DFT results

Al1 Mo6 Pt1 (space group Pm-3, No. 200) by LDA → electronic DOS in a window of about ±0.4 eV centered on the Fermi energy 0.644 states/eV per atom, shear modulus (VRH average) 126.9 GPa, isotropic Young's modulus in the Voigt–Reuss–Hill (VRH) scheme 330.5 GPa, highest Gamma-point phonon wavenumber of the calculated cell 336.3 1/cm, Hill-averaged Poisson ratio 0.302, aggregate compressional wave velocity V_P 6.351 km s⁻¹
Ge2 Nb1 O8 Sc1 (space group I-4, No. 82), neutral Nb on the Ge site (site 2 of 2), supercell size: 24 atoms by optB88-vdW (remark: doubtful) → net μ_spin per cell 0.000 Bohr magnetons, largest local magnetic moment (spin contribution) 0.000 Bohr magnetons
Cr3Si-type V3Ge, Si-on-Ge substitution, 1/8 substitution by r²SCAN → lattice parameter along the a axis 4.729 Å, ⟨d_NN⟩ (dopant site, 12-fold coordination) 2.609 Å, lattice volume change on a per-atom basis -0.430 %
ZnSiN2 (zinc silicon nitride) (space group P3m1, No. 156) by PBE (remark: without LO-TO splitting) → top zone-centre optical mode 984 1/cm
Al1 As2 Ga1 (space group Pmn21, No. 31), (110) facet, thickness t = 3.6 Å by PBE+SOC → VBM depth below vacuum 4.98 eV
Mo5 Ti1 (space group P2/m, No. 10) by PBEsol → calculated bandgap energy 0.00 eV
InAlAsSb (space group P3m1), (11-20) surface, 8.5 Å film by PBEsol (remark: doubtful: it includes the strain energy of another functional's geometry) → surface energy 0.37 J m⁻²
Sb3 Sc1 Te6, 2D sheet by PBEsol (remark: doubtful: it includes the strain energy of another functional's geometry) → mixing energy relative to isostructural Sc2Te3 and Sb2Te3 sheets -5.091 meV per atom
Pb1 S2 Zn1 (space group P63mc, No. 186), Bi-on-Pb substitution, 1/8 substitution by rev-vdW-DF2 → lattice parameter along the a axis 3.873 Å, unit-cell parameter c 14.73 Å, ⟨d_NN⟩ (dopant site, 3-fold coordination) 2.663 Å, lattice volume change on a per-atom basis -0.745 %
Cd1 Se5 Sn3 Zn1 (space group Cm, No. 8) by AM05 (remark: doubtful: it includes the strain energy of another functional's geometry) → heat of formation -0.43 eV per atom
Bi2Se3 (bismuth selenide) (space group Pnma, No. 62), (001) facet, thickness t = 11.4 Å by MS2 → VBM depth below vacuum 5.55 eV
CuAl3 (space group C2/m), (010) surface, 8.3 Å film by PW91 (remark: doubtful: it includes the strain energy of another functional's geometry) → surface energy 0.90 J m⁻²
Mg2CdZnO4 (space group R-3m), (11-20) surface, 6.1 Å film by PBEsol → calculated smallest direct gap 0.684 eV
hcp silver (space group P63/mmc, No. 194), (0001) facet, thickness t = 7.1 Å by MS2 (remark: doubtful: it includes the strain energy of another functional's geometry) → surface energy 1.06 J m⁻²; vs observed: Ag (Fm-3m): mean surface energy = 1.14 J/m²
Ge2 N2 O1 (space group Cmc21, No. 36) by PBE (remark: doubtful: it includes the strain energy of another functional's geometry) → heat of formation -0.47 eV per atom
CrCl3 (chromium(III) chloride), 2D sheet by HSEsol → largest local magnetic moment (spin contribution) 2.986 Bohr magnetons
In4 Mg1 S8 Zn1 (space group F-43m, No. 216) by rSCAN (remark: doubtful: it includes the strain energy of another functional's geometry) → heat of formation -0.95 eV per atom
C3 Ta2 Ti1 (space group I4/mmm, No. 139) by PBEsol → heat of formation -0.80 eV per atom
SnC (tin carbide) (space group Pnnm, No. 58), (001) facet, thickness t = 5.3 Å by PBEsol → surface energy 0.84 J m⁻²
hexagonal niobium diboride, C-on-B substitution, biaxial ε_∥ = +1.2% on (0001), 25% C by LDA → electronic DOS in a window of about ±0.4 eV centered on the Fermi energy 0.402 states/eV per atom
Ge1 Si1 (space group Pmma, No. 51), neutral F at an interstitial site, biaxially strained by +3% in the (010) plane ({110} in cubic notation), cell of 32 atoms, silicon-rich conditions by PBEsol → E_form -2.01 eV
S4 Sn1 Zr1 (space group P2/m, No. 10) by SevenNet-0+D3(BJ) (machine-learned potential) → lowest optical-branch frequency at the BZ center (negative for an imaginary mode) 68.74 1/cm
WTeO6 (space group R-3), (10-10) surface, 7.3 Å film by PBE → E_vac − E_CBM 6.81 eV
Al1 As1 Ga3 P3 (space group R3m, No. 160), (11-20) facet, thickness t = 7.8 Å by PBEsol → VBM depth below vacuum 5.35 eV
Co1 Fe1 Ni1 Pt1 (space group P4mm, No. 99) by EAM (force field) → second-order elastic constant C44 103.1 GPa, Hill-averaged Poisson ratio 0.377, aggregate compressional wave velocity V_P 4.284 km s⁻¹, polycrystalline shear wave velocity 1.907 km s⁻¹, Debye characteristic temperature from elastic data 281.0 K
Al1 B3 Ga1 N2 P3 (space group Cm, No. 8) by LDA → heat of formation -0.38 eV per atom
Janus SnSSe, 2D sheet, 3-layer-thick film by r²SCAN → calculated bandgap energy 0.91 eV; vs observed: SnSSe (alloy, P-3m1): band gap = 1.59 eV (nanostructure, diffuse reflectance)
Ga1 Sn1 (space group I-4m2, No. 119), (100) facet, thickness t = 16.6 Å by PBE → electronic DOS in a window of about ±0.2 eV centered on the Fermi energy 0.449 states/eV per atom
Al3 As4 Ga1 (space group P-3m1, No. 164), (11-20) facet, thickness t = 7.5 Å by PBEsol → mean nearest-neighbour (NN) spacing 2.577 Å, slab thickness between the outermost nuclei 6.898 Å, shortest interatomic distance 2.565 Å
GaAlNP (space group P3m1), Te substituting for P (next to 1 Al and 3 Ga), under -1% of biaxial strain in the (0001) plane (on the ordered crystal's own axes), 1 in 8 by LDA → substitution energy 2.16 eV
K2TaNbO6 (space group Fm-3m), neutral K vacancy, 30-atom cell by BLYP → calculated largest spacing between adjacent energy levels near the Fermi level 1.671 eV, calculated HOMO-LUMO energy gap ΔE_HL 0.000 eV; vs observed: undoped KTa0.5Nb0.5O3 (alloy): band gap = 3.6 eV
Ca1 Mg2 Sb2 (space group P-3m1, No. 164), (0001) facet, thickness t = 22.4 Å by PBEsol → VBM depth below vacuum 3.88 eV